Crystal & Space group & Theory & Average volume per atom [Å³/atom] & lab value \\
\hline
Sc-Ni-Ga compound Sc$_3$Ni$_2$Ga & P4/mmm, no. 123 & r2SCAN & 16.6 & - \\
Cl$_2$FRb & P4/mmm, no. 123 & PET-MAD-S 1.6+D3(BJ) (machine-learned potential) & 26.3 & - \\
BIn$_2$P$_3$ & I-4m2, no. 119 & r2SCAN & 20.4 & - \\
CeH2P2O6 & P-3m1, trigonal & rVV10 & 14.0 & volume 14.28 Å³/atom (293 K, diffraction) \\
LuInTe$_2$ (lutetium indium telluride) & Cm, no. 8 & PET-OMAD-S (machine-learned potential) & 31.0 & - \\
Sn2GeSi3C2 & Pm & r2SCAN & 18.5 & - \\
Zr-Fe-Zn compound Zr$_5$FeZn$_4$ & P4/mmm, no. 123 & r2SCAN & 18.0 & - \\
Br$_2$HfS$_2$ & C2/m, no. 12 & rev-vdW-DF2 & 26.0 & - \\
zinc silicon diphosphide & C2, no. 5 & MACE-MPA-0 (machine-learned potential) & 19.6 & - \\
Al$_4$As$_3$GaP$_2$ & R3m, no. 160 & HSE06 & 21.9 & - \\
La$_2$AgF$_8$ (lanthanum silver fluoride) & C2/m, no. 12 & SevenNet-l3i5 (machine-learned potential) & 17.4 & - \\
Ge$_3$PbSe$_6$ & Pm, no. 6 & rev-vdW-DF2 & 23.8 & - \\
C$_7$Ge$_6$Hf & Imm2, no. 44 & PET-OMAD-S (machine-learned potential) & 12.5 & - \\
ordered Ba$_{0.5}$Sr$_{1.5}$Si$_3$ & Amm2, no. 38 & PBEsol & 24.5 & - \\
ordered GaSb$_{0.875}$P$_{0.125}$ & P3m1, no. 156 & r2SCAN & 27.6 & - \\
Ti-Pt compound TiPt$_8$ & I4/mmm, no. 139 & SevenNet-0 (machine-learned potential) & 15.5 & volume 14.96 Å³/atom (diffraction) \\
B$_3$N$_6$NaSr$_4$ & Im-3m, no. 229 & WC & 15.1 & volume 15.48 Å³/atom (diffraction) \\
NaBaNb$_2$O$_6$ (sodium barium niobium oxide) & P4/mmm, no. 123 & MS0 & 13.1 & - \\
FeIr2Al4 & P4/mmm & r2SCAN & 14.2 & - \\
Ti4MoNi & P4/mmm & HSE06 & 15.2 & - \\
Y2Ni2Se & R-3m & r2SCAN & 20.3 & - \\
In$_5$N$_4$P & R3m, no. 160 & r2SCAN+D4+SOC & 17.2 & - \\
Al$_3$As$_2$GaSb$_2$ & P3m1, no. 156 & PET-OMAD-S (machine-learned potential) & 25.9 & - \\
Cd$_8$O$_2$S$_3$SeTe$_2$ & Pmm2, no. 25 & PBEsol & 24.8 & - \\
CsGeSb & Cmc2$_1$, no. 36 & HSE06 & 36.4 & - \\
Ni$_2$GaGe$_2$ (nickel gallium germanide) & Pmmn, no. 59 & PBEsol & 13.9 & - \\
AsBrS & P2$_1$/m, no. 11 & PET-OMAD-S+D3(BJ) (machine-learned potential) & 23.0 & - \\
Sc$_3$Se (scandium selenide) & Cmcm, no. 63 & HISS+SOC & 21.4 & - \\
Sr-Ni-Ga compound SrNi$_4$Ga$_2$ & I4/mcm, no. 140 & MACE-MPA-0 (machine-learned potential) & 15.4 & - \\
AsRhTe & Pca2$_1$, no. 29 & HSE06 & 19.5 & - \\
O$_6$SbTeTl & P312, no. 149 & SevenNet-0 (machine-learned potential) & 17.3 & - \\
Ba-Al-Zn compound Ba$_{12}$AlZn$_2$ & I4/m, no. 87 & HSE12s & 53.1 & - \\